Calculated properties

- ferroelectric orthorhombic zirconium(IV) oxide, (100) plane strained biaxially by +1%: PET-MAD-S 1.6+D3(BJ) (machine-learned potential) atomic volume 11.4 Å^3/atom; vs experiment: unstrained ZrO2 (Pca21): volume = 11.28 Å³/atom (diffraction)
- hexagonal carborundum (SiC) (space group P6₃mc), (0001) plane strained biaxially by -1%: Tersoff (force field) atomic volume 10.2 Å^3/atom; vs experiment: unstrained SiC (R3m): volume = 10.33 Å³/atom (diffraction)
- rhombohedral Li₂TaSbO₆ (space group R3), at 3 GPa: PBE lowest zone-center optical phonon frequency (negative if imaginary) 168.7 cm⁻¹, ε∞ (isotropic average) 4.615, mean long-wavelength refractive index 2.148, birefringence (ne − no) 0.054
- rock-salt potassium fluoride, uniaxially strained by +0.5% along [111]: PBEsol cell length a 5.313 Å, crystal density 2.574 g/cm³, ⟨dNN⟩ 2.656 Å, shortest bond length from F to its first coordination sphere 2.656 Å, distance from fluorine to the furthest atom in its first coordination sphere 2.656 Å, average Poisson strain -0.164 %; vs experiment: unstrained KF (Fm-3m): a = 5.34 Å (298 K, x-ray diffraction), density = 2.49 g/cm³ (293 K)
- orthorhombic tritungsten carbide (W₃C) (space group Pnma): r2SCAN electronic DOS in a window of about ±0.4 eV centered on the Fermi energy 0.397 states/eV per atom
- Nb4Pd3P8 (space group P-4m2), at 6 GPa: PBEsol calculated band-gap energy 0.00 eV
- trigonal Cd₃Mg₃S₅Se (space group P3m1): PET-OMat-S (machine-learned potential) bulk elastic modulus 52 GPa
- trigonal SnSi₅ (space group P3̄m1): LDA atomic volume 21.5 Å^3/atom
- CdHgS2 (space group P3m1): PBE lowest zone-center optical phonon frequency (negative if imaginary) 32.85 cm⁻¹
- tetragonal Ba₂TiSi₂O₈ (space group P4bm): HSE06 calculated lowest direct bandgap 6.052 eV
- TaNb3P4 (space group Cc), Cc order with 50% unlike pairs: PET-OMat-S (machine-learned potential) shear sound speed (polycrystalline) 3.824 km/s, θD from the mean sound velocity 501.0 K
- InGaAl2Se6 (space group Pm): MACE-MPA-0 (machine-learned potential) G_VRH 15.31 GPa, E_VRH 37.82 GPa, Voigt-Reuss-Hill Poisson ratio ν_VRH 0.235, polycrystalline longitudinal sound velocity 3.216 km/s, shear sound speed (polycrystalline) 1.893 km/s, θD from the mean sound velocity 206.5 K